At the r²SCAN+D3(BJ)-ATM level, V_P^0 (site 2 of 8) in ordered Ga0.125Al0.875P (No. 156) (calculated in a cell of 48 atoms) shows a calculated widest gap near the Fermi level of 1.183 eV and a calculated gap between filled and empty levels of 0.000 eV.

At the HSE12 level, In5AlPSb5 (No. 1) shows a calculated widest gap near the Fermi level of 0.712 eV and a calculated gap between filled and empty levels of 0.712 eV.

At the HSE06 level, PbSnSSe (P2/m) shows a calculated widest gap near the Fermi level of 0.292 eV and a calculated gap between filled and empty levels of 0.292 eV.

According to HSE06, KLiMgO2 (No. 12) has a calculated widest gap near the Fermi level of 5.088 eV and a calculated gap between filled and empty levels of 5.088 eV.

At the HSE06 level, Fe_Al in BaAl2O4 (No. 182) (25% Fe doping) shows a calculated widest gap near the Fermi level of 4.725 eV, a calculated gap between filled and empty levels of 4.725 eV, a net spin moment of the cell of 5 μB and a largest spin moment on one atom of 4.097 μB. In experiments on BaAl2O4 (P63), the optical gap is 6.5 eV (roughly, at 10 K, by ultraviolet excitation spectroscopy, on a powder).

According to PBEsol, Cd substituting for Au in RbKAuAs (Ama2) (1 in 8) has a calculated widest gap near the Fermi level of 0.805 eV and a calculated gap between filled and empty levels of 0.000 eV.

According to r²SCAN-L, V_Zn^0 (site 1 of 2) in MgCdZnO3 (No. 10) (calculated in a cell of 24 atoms) has a calculated widest gap near the Fermi level of 1.284 eV and a calculated gap between filled and empty levels of 0.000 eV.

At the rev-vdW-DF2 level, a neutral Al-on-B antisite (next to 3 N) in Al3B3N5P (Cm) (36-atom cell) (remark: doubtful: the cells may differ in a second way, such as a distortion that only some of them made, so their differences needn't come from the stated change) shows a calculated widest gap near the Fermi level of 1.518 eV and a calculated gap between filled and empty levels of 1.518 eV.